Calculated properties

Tl2Ag(CO3)2 (C2/m) by r²SCAN → largest spin moment within a sphere 0.25 μB
ordered Sr0.5Ca0.5La (P4mm) by r²SCAN → largest spin moment within a sphere 0.06 μB
AgAlCr4S8 (F-43m) by r²SCAN → largest spin moment within a sphere 2.75 μB, best other order less best altermagnet -48 meV per magnetic atom
HfCrIr2 (P4/mmm) by r²SCAN → largest spin moment within a sphere 3.24 μB
LaFeRuGe2 (I-4m2) by r²SCAN → largest spin moment within a sphere 2.77 μB
Sr2PbMnCl8 (P2/m) by r2SCAN+U+rVV10 → largest spin moment within a sphere 4.53 μB
NaSr2PuTe4 (P2/m) by r2SCAN+rVV10 → largest spin moment within a sphere 4.98 μB
CrTa4S8 (P63/mmc) by r²SCAN → largest spin moment within a sphere 2.75 μB, best other order less best altermagnet -97 meV per magnetic atom
NiCr2Te6 (P-31m) by r2SCAN+rVV10 → largest spin moment within a sphere 3.03 μB
MoMnPt14 (P4/mmm) by r²SCAN → largest spin moment within a sphere 4.08 μB
InCrSe3 (P21/m) by r2SCAN+rVV10 → largest spin moment within a sphere 2.92 μB
Fe2UI8 (C2/m) by r2SCAN+U+rVV10 → largest spin moment within a sphere 3.55 μB
Li3CrF6 (Pna21) by r2SCAN+U → largest spin moment within a sphere 2.40 μB, mean spin splitting in the top 1 eV of filled states 0.003 eV, mean spin splitting in the bottom 1 eV of empty states 0.003 eV, best other order less best altermagnet 0.0 meV per magnetic atom
AgMnZrS4 (Imma) by r²SCAN → largest spin moment within a sphere 3.73 μB, mean spin splitting in the top 1 eV of filled states 0.061 eV, mean spin splitting in the bottom 1 eV of empty states 0.11 eV, best other order less best altermagnet 16 meV per magnetic atom
NbCrPd14 (P4/mmm) by r²SCAN → largest spin moment within a sphere 3.29 μB
AgMn2InS4 (I-42m) by r²SCAN → largest spin moment within a sphere 4.15 μB, mean spin splitting in the top 1 eV of filled states 0.028 eV, mean spin splitting in the bottom 1 eV of empty states 0.004 eV, best other order less best altermagnet 6.2 meV per magnetic atom
Cu2US4 (Imma) by r²SCAN → largest spin moment within a sphere 1.21 μB, best other order less best altermagnet -5.9 meV per magnetic atom
Zr5CrSb2 (I4/mcm) by r²SCAN → largest spin moment within a sphere 2.84 μB
MoMnCo (Imma) by r²SCAN → largest spin moment within a sphere 2.74 μB, mean spin splitting in the top 1 eV of filled states 0.109 eV, mean spin splitting in the bottom 1 eV of empty states 0.15 eV, best other order less best altermagnet 115 meV per magnetic atom
ortho-II Ba4Y2Cu6O13 by r²SCAN → largest spin moment within a sphere 0.47 μB
LaCr4N4 (I4/m) by r²SCAN → largest spin moment within a sphere 2.08 μB, mean spin splitting in the top 1 eV of filled states 0.113 eV, mean spin splitting in the bottom 1 eV of empty states 0.15 eV, largest spin polarisation of a current 16 %, best other order less best altermagnet 35 meV per magnetic atom
Mg2Co5GeB2 (P4/mbm) by r²SCAN → largest spin moment within a sphere 0.44 μB, mean spin splitting in the top 1 eV of filled states 0.018 eV, mean spin splitting in the bottom 1 eV of empty states 0.038 eV, largest spin polarisation of a current 13 %, best other order less best altermagnet 0.0 meV per magnetic atom
Cs2RbPdF6 (I4/mmm) by r²SCAN → largest spin moment within a sphere 0.61 μB
Tl4Y3UTe8 (R-3m) by r2SCAN+rVV10 → largest spin moment within a sphere 2.79 μB
SrGaWO5 (C2/c) by r2SCAN+U → largest spin moment within a sphere 0.46 μB, best other order less best altermagnet -20 meV per magnetic atom
KCr3S5 (C2/m) by r²SCAN → largest spin moment within a sphere 2.77 μB
MnTiO3 (Cmcm) by r2SCAN+U → largest spin moment within a sphere 4.00 μB [experimental value: MnTiO3 (R-3): ordered moment = 4.529 μB (for Mn, 5 K, neutron powder diffraction)]
Sr3Mn2Sn7 (Cmmm) by r²SCAN → largest spin moment within a sphere 3.83 μB
Fe3ZnC (R-3m) by r²SCAN → largest spin moment within a sphere 2.42 μB
RbAcVS4 (P21/m) by r2SCAN+rVV10 → largest spin moment within a sphere 0.82 μB
CrBrF6 (P21) by r2SCAN+rVV10 → largest spin moment within a sphere 2.36 μB, mean spin splitting in the top 1 eV of filled states 0.009 eV, mean spin splitting in the bottom 1 eV of empty states 0.022 eV, best other order less best altermagnet 0.0 meV per magnetic atom
ScCo6Ga5 (Cmmm) by r²SCAN → largest spin moment within a sphere 0.82 μB